Simulation summary

Calculations on Au2 Ir1 Zn3 Zr3 [P-62m] (in the Zr3IrNi2Zn3 lattice) with BEEF-vdW yield a density of states within about 0.2 eV of the Fermi energy of 0.772 states/eV per atom.
With HSE12s, we obtain for Pd2 Ti3 [I4/mmm] a density of states within about 0.2 eV of the Fermi energy of 0.802 states/eV per atom.
With vdW-DF-cx, we obtain for Ag1 La5 [P4/mmm] (+3% (110) biaxial strain) a density of states within about 0.2 eV of the Fermi energy of 1.461 states/eV per atom, a strain energy per atom of 8.158 meV atom⁻¹ and a ⟨σ_∥⟩ (tension positive) of 1.325 GPa.
Calculations on Co1 Mo1 Ru4 [R3] with vdW-DF2 yield a density of states within about 0.2 eV of the Fermi energy of 1.233 states/eV per atom.
Calculations on Ag4 In3 La2 Zn1 [Amm2] with HSE12 (remark: doubtful) yield a density of states within about 0.2 eV of the Fermi energy of 0.425 states/eV per atom.
With BLYP, we obtain for B4 Pt1 V3 [Pmmm] a density of states within about 0.2 eV of the Fermi energy of 0.811 states/eV per atom.
With DFT (PBEsol), we obtain for Li1 Mg5 [P-62m] a density of states within about 0.2 eV of the Fermi energy of 0.344 states/eV per atom, a polarization-averaged intraband plasma energy of 6.140 eV, an ω_p (basal plane) of 5.935 eV, a Drude plasma energy ħω_p along the c axis of 6.530 eV, a (ρλ)_avg over directions of 12.71 10⁻¹⁶ Ω m² and an in-plane ρ_0 × λ (⊥ c) of 13.59 10⁻¹⁶ Ω m².
Experiment gives FePt (P4/mmm) an ordered moment of 2.8 μB (for Fe, by neutron diffraction, on a bulk sample). Calculations on fct FePt with r2SCAN+SOC yield a density of states within about 0.2 eV of the Fermi energy of 0.623 states/eV per atom, a highest spin moment of any atom of 3.231 μ_B and a maximum absolute site-resolved orbital moment m_orb of 0.060 μ_B.